Calculated properties

We ran PET-MAD-S 1.6 (machine-learned potential) on Zr5SiN8 [I-4] and found that its softest optical mode frequency at q = 0 (negative if unstable) is -56.05 cm-1. When HfSnS$_{4}$ [R$\bar{3}$m, No. 166] is calculated with PET-OMat-S (machine-learned potential), the average volume per atom is 22 Å³ per atom. When ScTi$_{4}$TaGa$_{8}$ [C2/m, No. 12] is calculated with PET-MAD-S 1.6 (machine-learned potential), the formation enthalpy is -0.5 eV atom⁻¹. We ran PBE on Hf$_{5}$Nb [Pmm2, No. 25] and found that its DOS within ~0.2 eV of E$_{F}$ is 0.879 states/eV per atom. We ran PW91 on ordered PtS$_{0.5}$Se$_{1.5}$ [P1, No. 1] and found that its theoretical energy gap is 0.0 eV. When Sr$_{2}$NbZrO$_{6}$ [P4/mmm, No. 123] is calculated with SevenNet-l3i5 (machine-learned potential), the average volume per atom is 14 Å³ per atom. We ran PET-OMat-S (machine-learned potential) on Al2PAs [R3m] (+3.6% biaxial strain in the (0001) plane) and found that its average volume per atom is 23 Å³ per atom. We ran PBE on Mn3Co5 [Im-3m] and found that its formation enthalpy is 0.0 eV atom⁻¹. We ran LDA on wurtzite zinc(II) selenide and found that its theoretical energy gap is 1.5 eV. Experiment gives ZnSe (P63mc) a band gap of 2.8 eV (wurtzite, 0 K, direct). When ordered Ga$_{0.5}$In$_{0.5}$As$_{0.5}$Sb$_{0.5}$ [P3m1, No. 156] (+1.5% biaxial strain parallel to (0001)) is calculated with PBE, the (0001) out-of-plane strain is -0.722 %. We ran LDA on a freestanding sheet of ordered In$_{0.5}$Ga$_{0.5}$Se and found that its softest optical mode frequency at q = 0 (negative if unstable) is 45.64 cm-1. When Si$_{2}$GeO$_{6}$ [C2, No. 5] (-2% biaxial strain parallel to (001)) is calculated with SCAN, the theoretical energy gap is 5.2 eV. When Ag$_{3}$Cu$_{9}$Sn$_{4}$ [Pm, No. 6] (uniaxially strained by +3% along [001]) is calculated with PBE, the average volume per atom is 16 Å³ per atom. We ran HSE06@PBE on LiZn2InS4 [I-42m] (at 0.5 GPa) and found that its theoretical E$_{g}$^dir is 3.063 eV. When ReSSe [P$\bar{1}$, No. 2] (+1% biaxial strain parallel to (001)) is calculated with LDA, the theoretical E$_{g}$^dir is 1.026 eV. Experiment gives unstrained ReSSe (alloy, P-1) an optical gap of 1.39 eV (exciton peak in optical absorption). We ran PBEsol on Cu [Fm-3m] (at 6 GPa) and found that its DOS within ~0.2 eV of E$_{F}$ is 0.290 states/eV per atom, its mean Fermi speed is 11.08 10⁵ m/s and its melting point is 1644 K. Measurements on Cu (cubic, Fm-3m) at ambient pressure find a melting point of 1083.4 °C. When Sn2PtS5Se [P3m1] (+1% uniaxial strain along [0001], other dimensions held) is calculated with PBE+D3(BJ), the conduction-band effective mass is 0.38 m_0. When CoCuSn$_{2}$ [P$\bar{6}$m2, No. 187] is calculated with PBE, the formation enthalpy is 0.0 eV atom⁻¹. We ran LDA on FePtPd$_{6}$ [P4/mmm, No. 123] and found that its theoretical energy gap is 0.0 eV. When CdZn$_{2}$Te$_{3}$ [Cm, No. 8] (ordered Cm structure with 39% unlike-atom pairs) is calculated with PBEsol (remark: doubtful: it includes the strain energy of another functional's geometry), the relative energy taking the Cm atomic ordering with 44% unlike-species pairs as zero is -2.470 meV atom⁻¹. When Ba$_{2}$LaTaO$_{6}$ [R$\bar{3}$, No. 148] is calculated with PBE0@PBE, the theoretical energy gap is 6.1 eV. When rutile germania is calculated with PBE (remark: doubtful: it includes the strain energy of another functional's geometry), the total-energy difference E − E_P41212 is 10.98 meV atom⁻¹. We ran PBEsol on PbCdS$_{2}$ [P4/mmm, No. 123] and found that its average volume per atom is 23 Å³ per atom. When BaNi2GeSi [I4mm] is calculated with WC, the DOS within ~0.2 eV of E$_{F}$ is 0.587 states/eV per atom. When AlB$_{5}$N$_{4}$P$_{2}$ [Cm, No. 8] is calculated with PET-OMAD-S (machine-learned potential) (remark: doubtful: it includes the strain energy of another functional's geometry), the formation enthalpy is -0.5 eV atom⁻¹. We ran PBEsol on C15 CeMg$_{2}$ and found that its lattice constant a is 8.498 Å, its calculated density is 4.086 g/cm3 and its mean distance to the closest neighbouring atom is 3.177 Å. When it is measured, a = 8.72 Å (C15, phase stable at 615-750 C) and the density is 3.907 g/cm³. We ran MS2 on MgCoO$_{2}$ [Pmmm, No. 47] (remark: doubtful: it includes the strain energy of another functional's geometry) and found that its formation enthalpy is -1.9 eV atom⁻¹. We ran r2SCAN on In$_{2}$AlP$_{3}$ [P3m1, No. 156] (same cell size and shape as In$_{2}$AlAs$_{3}$) and found that its mean distance to the closest neighbouring atom is 2.538 Å and its mean P-site bond distance (CN = 4) is 2.584 Å. When Ge$_{2}$SnSe$_{2}$Te [I4/mmm, No. 139] is calculated with LDA, the average volume per atom is 25 Å³ per atom. When TiSi$_{6}$C$_{7}$ [R3m, No. 160] (under uniaxial strain of +1.5% in the [0001] direction, other dimensions fixed) is calculated with rSCAN, the conduction-band effective mass is 1.04 m_0. When MnNiSbI [P3m1, No. 156] is calculated with PBEsol, the magnetic moment is 0.8 μB per atom. We ran r2SCAN on ordered CdTe$_{0.75}$S$_{0.25}$ [Cm, No. 8] and found that its directional harmonic mean hole mass ⟨1/m$_{h}$*⟩⁻¹ is 0.253 m_0.